| Crystal | Symmetry | System | Theory | Remark | Result | experiment |
|---|---|---|---|---|---|---|
| NbRh7 | Fm-3m | - | MACE-MPA-0 (machine-learned potential) | - | bulk modulus K 276 GPa | - |
| Fe2Si | P-3m1 | -0.5% biaxial strain in the (0001) plane | DFT-LDA | - | strain energy 0.943 meV/atom; mean biaxial stress (tension positive) -2.913 GPa | - |
| KRhGeS4 | Imma | - | DFT (r2SCAN) | - | electron effective mass m* 0.86 m_0 | - |
| titanite-type CaGe2O5 | C2/c | +5.4% shear strain between [100] and [010] | hybrid DFT (HSE06) | - | theoretical energy band gap 4.61 eV | - |
| WPt5 | P4/mmm | at 20 GPa | DFT (PBEsol) | - | volume per atom 14.2 Å3/atom | - |
| ordered In0.6Al0.4As | R3m | - | DFT (r2SCAN) | - | absorption edge at α = 10 μm⁻¹ 2.273 eV; spectral reflectance at 589 nm 33.86 %; refractive index at 589 nm 3.753; extinction coefficient κ (λ = 589 nm) 0.326; refractive index at 193 nm 1.283; extinction coefficient κ (λ = 193 nm) 2.583 | - |
| L12 PdCu3 | Pm-3m | +0.75% uniaxial strain along [110] | hybrid DFT (HSE06) | - | theoretical energy band gap 0.00 eV | unstrained PdCu3 (Fm-3m): band gap 0 eV (a metal, no gap) |
| AgSn2Se3 | Immm | +2% biaxial strain in the (001) plane | DFT (r2SCAN) | - | unit-cell edge length a 4.217 Å; unit cell dimension b 5.871 Å; lattice constant c 12.07 Å; mass per unit volume 6.468 g/cm³; avg. NN distance rNN 2.909 Å; d_min(Sn–first shell) 2.923 Å | - |
| Li2S | P63/mmc | - | DFT (PBEsol) | - | volume per atom 15.3 Å3/atom | Li2S (Fm-3m): volume 15.62 Å³/atom (diffraction) |
| As4GeS8 | F-43m | - | DFT-LDA | - | absorption edge at α = 10 μm⁻¹ 1.601 eV; spectral reflectance at 589 nm 40.37 %; refractive index at 589 nm 4.359; extinction coefficient κ (λ = 589 nm) 0.720; refractive index at 193 nm 1.278; extinction coefficient κ (λ = 193 nm) 2.229 | - |
| Sr2Pt4AgSb3 | P-4m2 | -1.5% uniaxial strain along [001] | OFR2 | - | volume per atom 22.4 Å3/atom | - |
| Li3GaN2 | Ia-3 | -2% biaxial strain in the (110) plane | DFT (PBEsol) | - | directionally averaged hole effective mass (harmonic mean) 0.711 m_0; strain energy 5.947 meV/atom; mean biaxial stress (tension positive) -5.434 GPa | - |
| CeFeC2 | Cc | - | DFT (PBEsol) | - | heat of formation -0.32 eV atom⁻¹ | - |
| Ag2CuSiO4 | I-4 | - | AM05 | - | net spin moment 0.08 μ_B/atom | - |
| Nb2V2Si3 | C2/m | - | DFT (PBEsol) | - | DOS within ~0.2 eV of EF 0.648 states/eV per atom; Hill-averaged shear modulus GH 79.39 GPa; VRH-averaged elastic modulus E 209.2 GPa; νH 0.317; longitudinal wave velocity of the polycrystalline aggregate 6.931 km/s; speed of sound (shear waves, polycrystal) 3.585 km/s | - |
| Pd4In3 | I4/mmm | - | DFT-LDA | - | DOS within ~0.2 eV of EF 0.402 states/eV per atom | - |
| C7H10O5 | P21 | at 1.5 GPa | rVV10 | - | minimum optical phonon frequency ω_min at the Γ point (imaginary modes negative) 59.10 cm⁻¹ | - |
| Li2CaGeSe4 | I-42m | - | DFT (PBEsol) | - | theoretical direct band gap 1.022 eV | - |
| Mn3Fe2Co3 | Pmm2 | - | DFT (PBEsol) | doubtful | net spin moment 0.00 μ_B/atom | - |
| Co2Ag3Ni3 | Amm2 | - | HSE03 | - | theoretical energy band gap 0.00 eV | - |
| Mn5SeTe4 | I-4m2 | on the lattice of Cd5SeTe4 | DFT-LDA | - | theoretical energy band gap 0.44 eV | - |
| C18H14O2S2 | P-1 | at 2 GPa | OFR2 | - | directionally averaged hole effective mass (harmonic mean) 1.391 m_0 | - |
| C16H10ZnN4S4 | C2 | +1% biaxial strain in the (010) plane | HSE06+D3(BJ) | doubtful: the result may have an error that comes from the set-up or the analysis | electron effective mass m* 2.73 m_0 | - |
| Ni3Ag2PtCu9 | Cm | - | PET-OMat-S (machine-learned potential) | without LO-TO splitting | maximum zone-center phonon frequency (no LO-TO splitting) 258 cm⁻¹ | - |